Calculated properties

| compound | symmetry | system | functional | remark | result | experiment |
|---|---|---|---|---|---|---|
| rock salt scandium phosphide | Fm-3m, no. 225 | - | PBEsol | without LO-TO splitting | top zone-centre optical mode 322 cm⁻¹ | - |
| MgCdBeS3 | P3m1 | - | PBEsol | - | ΔE_f -0.93 eV atom⁻¹ | - |
| Ta₃Au | Fm-3m, no. 225 | - | PET-OMAD-S (machine-learned potential) | - | B_0 200 GPa | - |
| low quartz (silica) | - | -1.5% biaxial strain in the (0001) plane | PBEsol | - | lattice strain Δd/d_0 of the (0001) planes 0.271 % | - |
| dicalcium nitride | R-3m, no. 166 | at 3 GPa | MACE-MPA-0 (machine-learned potential) | - | volume per atom 21.6 A^3/atom | Ca2N (R-3m) at ambient pressure: volume = 24.02 Å³/atom (298 K, diffraction) |
| LiTiSe2 | P-3m1 | on the lattice of LiTiS2 | PBEsol | doubtful | ab-plane electron-phonon resistivity at 300 K 51.09 μΩ·cm; c-axis electron-phonon resistivity at 300 K 80.10 μΩ·cm; EPC constant λ 0.654; electron MFP at 300 K 2.763 nm | - |
| LaYRu₄Si₄ | Cmmm, no. 65 | - | PET-OMAD-S (machine-learned potential) | - | ΔE_f -0.89 eV atom⁻¹ | - |
| 2H-tin disulfide | P-3m1, no. 164 | +0.75% biaxial strain in the (0001) plane | r2SCAN+rVV10 | - | calculated minimum direct band gap 2.205 eV | unstrained SnS2 (P-3m1): smallest direct gap = 2.88 eV (optical measurement) |
| PtCu₃ | P-6m2, no. 187 | - | PBEsol | - | ρλ figure of merit for basal-plane transport 6.897 10⁻¹⁶ Ω m²; out-of-plane (c-axis) ρλ product 11.04 10⁻¹⁶ Ω m² | - |
| rock salt lithium chloride | Fm-3m, no. 225 | - | PBEsol | - | volume per atom 16.3 A^3/atom | volume = 17.00 Å³/atom (diffraction) |
| TiNbC | P3m1, no. 156 | - | AM05 | - | calculated bandgap 0.00 eV | - |
| fluorite-type platinum dialuminide | Fm-3m, no. 225 | - | PBEsol+SOC | - | density of states within about 0.2 eV of the Fermi energy 0.390 states/eV per atom; mean Fermi speed 9.536 10⁵ m/s | - |